Calculated properties

tetragonal MnO2 in No. 102 / DFT-r2SCAN / average electron effective mass: 1.29 m_e
body-centered cubic Mo / PW91 / bulk elastic modulus: 260 GPa; vs experiment: bulk modulus = 273 GPa (bcc)
PbGeSi14 in P-42m, -2% biaxial strain in the (100) plane / PET-MAD-S 1.6 (machine-learned potential) / atomic volume: 20.9 A^3/atom
LiLaAg2 in P4/mmm / rSCAN / E_form: -0.10 eV/atom
FePtSi4 in R-3m / DFT-PBEsol / DOS within ~0.2 eV of E_F: 0.414 states/eV per atom
rhombohedral V3NiSi4 in No. 146 / PET-OMat-S (machine-learned potential) / elastic stiffness c44: 80.04 GPa
half-Heusler TiPtGe / DFT-r2SCAN / E_form: -0.98 eV/atom
monoclinic NbNi3P2 in No. 6 / DFT-PBE / a-axis length: 5.908 Å / cell parameter along the b axis: 3.566 Å / lattice parameter c: 10.49 Å / β (conventional cell): 90.90 deg
tetragonal SnGe5 in No. 119 / DFT-PBEsol / E_form: 0.03 eV/atom
tetragonal Nb2CN in No. 129, +3% uniaxial strain parallel to [001] / PET-MAD-S 1.6 (machine-learned potential) / atomic volume: 11.3 A^3/atom
orthorhombic ordered AlSb0.25As0.75 in No. 38 / DFT-r2SCAN (remark: doubtful) / average electron effective mass: 0.21 m_e
rhombohedral Na2Hf3Cl8 in No. 160, (11-20)-plane biaxial strain: +4.5%, cell clamped out of plane / MACE-MPA-0 (machine-learned potential) / energy difference ΔE with respect to the unstrained lattice: 19.50 meV atom⁻¹ / direction-averaged in-plane stress σ_ip (positive for tension): 2.424 GPa
trigonal ordered Hf0.5Zr0.5S2 in No. 164 / DFT-PBEsol / average electron effective mass: 0.58 m_e
TaPtSe4 in P2/m / DFT-PBE (remark: doubtful: it includes the strain energy of another functional's geometry) / E_form: -0.45 eV/atom
wurtzite GaAs in No. 186 / DFT-PBEsol / wavenumber of the lowest-lying optical phonon at the Brillouin zone centre (negative if imaginary): 54.23 cm-1
monoclinic ordered YSc0.5In0.5N2 in No. 12 / DFT-r2SCAN / ε_∞ (isotropic average): 8.180
hexagonal VMoSe4 in No. 187, pressure: 6 GPa / DFT (LDA) / net magnetic moment μ: 0.00 μB per atom
orthorhombic Ga3Al3P4As2 in No. 25 / GFN1-xTB (tight binding) (remark: without LO-TO splitting) / maximum zone-center phonon frequency (no LO-TO splitting): 402 cm-1
VSSe, free-standing 2D crystal / DFT-r2SCAN / E_vac − E_CBM: 5.47 eV
cubic LaB6 in No. 221 / MACE-MPA-0 (machine-learned potential) / Hill-averaged shear modulus G_H: 104.3 GPa / VRH-averaged elastic modulus E: 267.0 GPa / elastic stiffness c11: 417.9 GPa / elastic stiffness c12: 94.19 GPa / elastic stiffness c44: 77.14 GPa / polycrystalline Poisson's ratio ν (Hill average): 0.280; vs experiment: Young's modulus = 400 GPa, C11 = 474 GPa (single crystal, 200 K, ultrasonic), C12 = 18.2 GPa (single crystal, 300 K, sound velocity), C44 = 84 GPa (single crystal, 200 K, ultrasonic), Poisson's ratio = 0.2
LuGa2AlO6 in R3 / MACE-MPA-0+D3(BJ) (machine-learned potential) / atomic volume: 10.2 A^3/atom
cubic NiPt in No. 221 / PET-OMat-S (machine-learned potential) / atomic volume: 13.3 A^3/atom
orthorhombic GeBi2SeTe3 in No. 44 / DFT-PBE / atomic volume: 33.8 A^3/atom
tetragonal GaSb in No. 119, -1.5% uniaxial strain parallel to [110] / PET-MAD-S 1.6 (machine-learned potential) / energy difference ΔE with respect to the unstrained lattice: 1.771 meV atom⁻¹ / uniaxial stress σ (positive in tension): -1.592 GPa
Sc2GaAl2Sb5 in Cc / DFT-PBEsol / mass per unit volume: 4.382 g/cc / average nearest-neighbor distance ⟨d_NN⟩: 2.692 Å / a-axis length: 7.580 Å / cell parameter along the b axis: 23.00 Å / lattice parameter c: 7.580 Å / β (conventional cell): 109.4 deg
rhombohedral Fe2Pt in No. 155, cell parameters taken from Ru2Pt / vdW-DF / net magnetic moment μ: 2.00 μB per atom
tetragonal TiHfCN in No. 119 / SevenNet-0 (machine-learned potential) (remark: without LO-TO splitting) / maximum zone-center phonon frequency (no LO-TO splitting): 651 cm-1
MnFe2Pd in P-6m2 / DFT-PBE (remark: doubtful) / net magnetic moment μ: 0.66 μB per atom
orthorhombic ordered W0.75Mo0.25SSe in No. 25, (010) biaxial strain, ε = +1% / PBE+D3(BJ) / energy difference ΔE with respect to the unstrained lattice: 2.840 meV atom⁻¹ / direction-averaged in-plane stress σ_ip (positive for tension): 2.542 GPa
monoclinic ordered SnS0.75Se1.25 in No. 8, (100) biaxial strain, ε = +1% / HSEsol / calculated energy band gap: 1.16 eV
monoclinic Eu2AlSi in No. 15 / PBE+U / E_form: -0.35 eV/atom
rhombohedral MnCo3 in No. 166, (0001) biaxial strain, ε = -1% / revPBE / DOS within ~0.2 eV of E_F: 1.108 states/eV per atom / average v_F: 2.925 10⁵ m/s / spin polarisation in the vicinity of the Fermi level: -40.86 % / maximum local spin moment: 2.823 μB; vs experiment: unstrained Co0.75Mn0.25 (alloy, Fm-3m): ordered moment = 0.6 μB (for Co, average moment)